RbCdSbBr5Cl (P1) was studied in DFT (r2SCAN), where its volume equals 37.0 Å³ per atom.

Within DFT (PBEsol), ordered Ir₂Si₀.₂₅Ge₀.₇₅ (Pm) is found to have a volume of 13.9 Å³ per atom.

Bi₃Cd₂SbSr₄ (Cm) was studied in MACE-MPA-0 (machine-learned potential), where its volume equals 34.9 Å³ per atom.

Within DFT (PBEsol), AgAl₂Au₂CuIn₂Te₈ (C2) is found to have a volume of 30.4 Å³ per atom.

Ca₂MgMoO₆ (Fm3̄m) was studied in DFT (LDA), where its volume equals 11.4 Å³ per atom.

Cr2CoNi5 (I4/mmm) was studied in DFT (r2SCAN) (remark: doubtful), where its volume equals 11.0 Å³ per atom.

Within HISS, ScMo2In4 (I4/mmm) is found to have a volume of 19.7 Å³ per atom.

Within rev-vdW-DF2, NpOI (P4/nmm) is found to have a volume of 23.9 Å³ per atom. Measurements on NpOI (P4/nmm) find a volume of 25.14 Å³/atom (diffraction).

Within DFT (r2SCAN), Y2ScAu (Imm2) is found to have a volume of 26.0 Å³ per atom.

Co₂GaNb₂Sb (I4̄2d) was studied in DFT (PBEsol), where its volume equals 16.1 Å³ per atom.

Within MACE-MPA-0 (machine-learned potential), CrP₄ (C2/c) is found to have a volume of 14.6 Å³ per atom.

Within hybrid DFT (HSE06), Pd₄Pt₄Rh (Cm) is found to have a volume of 14.8 Å³ per atom.

CuGa₃Ir₄ (Fmmm) was studied in DFT (PBEsol), where its volume equals 13.4 Å³ per atom.

Cl₄OS₃U₂ (R3m) was studied in HSE06+D3(BJ), where its volume equals 24.8 Å³ per atom.

Ag₂AuRbSe₂ (C2/m) was studied in AM05, where its volume equals 31.7 Å³ per atom.

Ca₂IrO₆Rh (C2/m) was studied in DFT (PBEsol), where its volume equals 11.1 Å³ per atom.